Computed values

Compound  Space group  System  Functional  Remark  Result  experimental value
ErFeC2  Amm2  -  SOGGA11  -  volume 12 Å³/atom  -
Pd4NiIr  No. 38  -  PET-OMat-S (machine-learned potential)  -  volume 15 Å³/atom  -
zinc-blende SiGe  F-43m  +2% uniaxial strain along [001]  LDA  -  mh* (harmonic average over directions) 0.144 m_0; E_strain 2.941 meV/atom; uniaxial stress σ (positive in tension) 2.309 GPa  -
germanium monophosphide (GeP)  No. 166  -  HSE06+D3(BJ)  doubtful  calculated smallest valence-to-conduction band gap at the same k-point 1.561 eV  GeP (C2/m): band gap 0.9 eV
C5H10N2Te2  No. 15  pressure: 6 GPa  r2SCAN+rVV10  -  volume 9 Å³/atom  -
NiCoW2Si2  No. 166  -  r2SCAN  -  density 10.31 g cm⁻³; mean distance to the closest neighbouring atom 2.411 angstrom; a 3.982 angstrom; cell parameter along the c axis 19.06 angstrom; mean W-site bond distance (CN = 10) 2.642 angstrom  -
AlGa2In4As7  No. 5  under biaxial strain of +1.6% in the (001) plane  HSE06  -  longest In–X distance (X = first-shell neighbor) 2.662 angstrom; strain component in the direction normal to (001) -1.111 %  -
Ge  C2/m  -  vdW-DF2  -  volume 29 Å³/atom  Ge (Fd-3m): volume 22.63 Å³/atom (298 K, diffraction)
GeBr3  No. 148  using the SiBr3 cell parameters  r2SCANh  -  calculated bandgap 3.8 eV  -
post-aragonite calcium carbonate  -  -  HSE06+BSE  -  Eb (lowest direct exciton) 1.800 eV; optical gap (lowest bright exciton) 5.703 eV; n at 589 nm including e–h interaction 1.820  CaCO3 (calcite): refractive index 1.658 (at 589 nm, one index of a birefringent crystal)
platinum monogermanide (PtGe)  No. 194  using the ZrGe cell parameters  HSE06  doubtful  mean magnitude of the group velocity on the Fermi surface 8.787 10⁵ m/s  -
Ga2In4P5As  No. 156  +1.5% strain applied along the [1-100] axis  PET-MAD-S 1.6 (machine-learned potential)  -  volume 24 Å³/atom  -
Zn6CdSe7  No. 160  -  Stillinger-Weber (force field)  -  elastic modulus C44 24.43 GPa; Poisson's ratio (Voigt–Reuss–Hill average) 0.303; polycrystalline P-wave velocity 4.332 km s⁻¹; polycrystalline shear wave velocity 2.305 km s⁻¹; Debye temperature from elastic constants 267.9 K  -
BiAuTe  No. 15  under biaxial strain of +1.6% in the (001) plane  HSE06  -  longest Au–X distance (X = first-shell neighbor) 3.438 angstrom; strain component in the direction normal to (001) -0.411 %  -
FeCoPI  -  sheet, +2% biaxial strain in its plane  optB88-vdW  doubtful  E_strain 7.487 meV/atom; avg. in-plane σ2D (tension > 0) 1.558 N/m  -
YAu4Mg2  I4/mmm  -  r2SCAN  -  density of states within about 0.2 eV of the Fermi energy 0.420 states/eV per atom  -
WNb6TaC4  No. 156  pressure: 2 GPa  r2SCAN+SOC  -  density of states within about 0.4 eV of the Fermi energy 0.375 states/eV per atom  -
Cd2CaS3  No. 12  -  HSE06  -  volume 21 Å³/atom  -
HgRb2F6  No. 225  -1.6% strain applied along the [001] axis  MS1  doubtful: the average over energy may be far from the value at the Fermi level itself, and can even change the other way  density of states within about 0.2 eV of the Fermi energy 0.947 states/eV per atom  -
Cd2TaN3  C2/m  +0.8% uniaxial strain along [100]  HSE06  -  a 5.667 angstrom; length of lattice vector b 9.732 angstrom; cell parameter along the c axis 5.807 angstrom; density 9.878 g cm⁻³; mean distance to the closest neighbouring atom 2.174 angstrom; shortest N nearest-neighbour distance 2.071 angstrom  -
MnNd2O4  No. 139  using the Nd2CuO4 cell parameters  PBEsol+SOC  -  calculated bandgap 0.0 eV  -
Mg2ZnBN3  P63/mmc  -0.75% biaxial strain in the (0001) plane  r2SCAN  -  mh* (harmonic average over directions) 0.473 m_0; E_strain 1.264 meV/atom; mean in-plane stress σ∥ (positive = tensile) -2.068 GPa  -
SnAg5  No. 38  -  optB86b-vdW  doubtful: it includes the strain energy of another functional's geometry  formation energy 0.0 eV per atom  -
CaBaNH  No. 186  -  r2SCAN  -  formation energy -0.6 eV per atom  -
GaSrBa2O  No. 123  -  MACE-MPA-0 (machine-learned potential)  -  K0 32 GPa  -
AuC4P3  No. 46  -  rev-vdW-DF2  -  density of states within about 0.4 eV of the Fermi energy 0.134 states/eV per atom  -
KReBr6  R-3  -3% biaxial strain in the (0001) plane  revTPSS  -  net magnetic moment μ 0.2 μ_B/atom  -
PtVS2Te2  No. 10  using the NbPtS2Te2 cell parameters  rev-vdW-DF2  -  net magnetic moment μ 0.2 μ_B/atom  -
Al3HfC3Si  No. 160  -  r2SCAN+SOC  -  density of states within about 0.2 eV of the Fermi energy 0.443 states/eV per atom  -
delafossite PdCoO2  R-3m  +2% uniaxial strain along [0001]  r2SCAN+SOC  -  calculated bandgap 0.0 eV  unstrained PdCoO2 (delafossite, R-3m): band gap 0 eV (metallic, no gap)
Fe5Ru4Si3  Imm2  on the lattice of Fe5Co4Si3  HSE06  -  calculated bandgap 0.0 eV  -
SnZn3CdO6  No. 160  -  SevenNet-0 (machine-learned potential)  -  lowest q = 0 optical phonon frequency ν_opt (minus sign if imaginary) 43.46 cm⁻¹  -